Calculated properties

LDA gives CaNiSb2 (100) (space group P4/nmm) (film thickness 8.6 Å) (remark: doubtful: it includes the strain energy of another functional's geometry) a surface energy σ of 0.80 J/m². LDA gives the (100) surface of InSbSe3 (space group Pnma) (10.1 Å film) a valence band maximum below the vacuum level of 5.58 eV. HSE predicts that the (010) surface of K2PtSb2 (space group Cmcm) (14.5 Å film) has a calculated Eg of 1.10 eV. PET-OMat-S (machine-learned potential) gives a substitutional Au impurity at the Zn site in Cu7Zn (space group Fm-3m) (1-in-4 replacement) a ΔE_sub of 0.26 eV. MS0 predicts that a substitutional Au impurity at the Cu site in CuPbF6 (space group P-1) (1-in-4 replacement) has a highest spin magnetic moment among all atomic sites of 0.819 μB. PET-OMat-S (machine-learned potential) predicts that the (110) surface of Mg5PdCu4 (space group P4/mmm) (4.4 Å film) has a surface energy σ of 0.92 J/m². GGA-PBEsol gives a substitutional Sr impurity at the Ba site in BaLaTe2 (space group R3m) (1-in-7 replacement) a near-Fermi-level density of states (DOS, window half-width ≈ 0.4 eV) of 0.554 states/eV per atom. LDA gives Rh2CoAl4 (space group P4/mmm) a near-Fermi-level density of states (DOS, window half-width ≈ 0.4 eV) of 0.475 states/eV per atom. rMS-RPBEl gives the (100) surface of Ge (space group P43212) (14.8 Å film, hydrogen-capped) an electron affinity χ of 3.72 eV. GGA-PBEsol predicts that a neutral Ru-on-Al antisite (next to 5 Al, 8 Ru and 1 W) in WRu5Al4 (space group P4/mmm) (40-atom cell) has a near-Fermi-level density of states (DOS, window half-width ≈ 0.4 eV) of 0.689 states/eV per atom. r2SCAN+rVV10 predicts that a substitutional Br impurity at the O site (6-fold site) in BaZrO3 (space group I4/mcm) (1-in-24 replacement) has a ΔE_sub of 5.90 eV. SOGGA predicts that WFe2Ni (100) (space group I-4m2) (film thickness 3.6 Å) (remark: doubtful: it includes the strain energy of another functional's geometry) has a surface energy σ of 3.46 J/m². r²SCAN predicts that a substitutional Cd impurity at the In site in AgInSn (space group F-43m) (1-in-8 replacement) has a ΔE_sub of 0.07 eV. r²SCAN predicts that a substitutional Mg impurity at the Ag site (next to 9 Ag and 3 Cu) in Ag3Cu7 (space group R-3m) (doped with 16.7% magnesium) has a cell length a of 2.705 angstrom, a c lattice constant of 63.58 angstrom, a ⟨d⟩ from the doped site to its 12 NNs of 2.753 angstrom and an atomic volume change ΔΩ/Ω0 of 0.295 %. r2SCAN+D3(BJ) predicts that a substitutional C impurity at the S site in 1T-VS2 (1-in-18 replacement) has a ΔE_sub of 3.39 eV. HSE predicts that a substitutional Zn impurity at the Ga site in Be2CuGaTe4 (space group I-42m) (1-in-4 replacement) (remark: doubtful: it includes the strain energy of another functional's geometry) has a ΔE_sub of 0.55 eV. r2SCAN+D3(BJ) predicts that a two-dimensional crystal of As3Se4 (space group R-3m) (number of layers: 2) has a work function Φ of 4.49 eV. MACE-MPA-0 (machine-learned potential) predicts that AlVO4 (space group Cmcm) has a mean atomic volume of 11.4 Å3/atom. LDA gives a (11-20) slab of RuAgCu2 (slab thickness of about 8 Å) a near-Fermi-level density of states (DOS, window half-width ≈ 0.2 eV) of 0.799 states/eV per atom. DD-r2SCANH predicts that La2TaN3O (space group Immm) has a calculated widest band gap in the vicinity of the Fermi level of 1.336 eV and a calculated energy gap between occupied and unoccupied states of 1.336 eV. r²SCAN predicts that Hf2NiCu3Al2 (11-20) (space group P3m1) (film thickness 8.3 Å) has a work function Φ of 4.57 eV. GGA-PBEsol predicts that K2S3 (100) (space group Cmc21) (film thickness 7.2 Å) has an electron affinity χ of 3.07 eV. MS1 gives CrP2 (100) (space group C2/m) (film thickness 10.6 Å) a work function Φ of 4.57 eV. GGA-PBEsol predicts that a (001) slab of Ba3Ag2Sn2 (≈8-Å-thick layer with the outermost Sn substituted by In, indices in the ordered crystal's lattice basis) has a calculated Eg of 0.00 eV. AM05 predicts that LaYMo2O8 (space group I-4m2) has a calculated Eg of 0.00 eV. r2SCAN+D3(BJ)-ATM+SOC predicts that a substitutional Cu impurity at the Zn site (next to 4 Ca and 4 Sr) in SrCa3Zn2 (space group P4mm) (1-in-8 replacement) has a near-Fermi-level density of states (DOS, window half-width ≈ 0.4 eV) of 0.782 states/eV per atom. r2SCAN+SOC gives a neutral Rh vacancy (5-fold site) in MgLa2Rh3Ge4 (space group P-4m2) (30-atom cell, chemical potentials of the pure elements) (remark: doubtful: it includes the strain energy of another functional's geometry) a formation enthalpy of 1.74 eV. LDA gives RhAl2 (space group P-62m) a near-Fermi-level density of states (DOS, window half-width ≈ 0.4 eV) of 0.293 states/eV per atom. r²SCAN gives ZrRhSb (space group F-43m) a cell length a of 6.298 angstrom. As measured, it has a = 6.261 Å. HSE predicts that a neutral In antisite on the Au site in ScAuIn5 (space group P4/mmm) (28-atom cell, chemical potentials of the pure elements) (remark: doubtful: it includes the strain energy of another functional's geometry) has a formation enthalpy of 1.63 eV. r2SCAN+D3(BJ) predicts that Sc3S2 (space group R-3m) has a near-Fermi-level density of states (DOS, window half-width ≈ 0.4 eV) of 0.745 states/eV per atom. MVS predicts that Rh substituting for Si in tetragonal SiS2 (space group I-42d) (1 in 8) has a total spin moment ms of the cell of 1.015 μB and a highest spin magnetic moment among all atomic sites of 0.522 μB.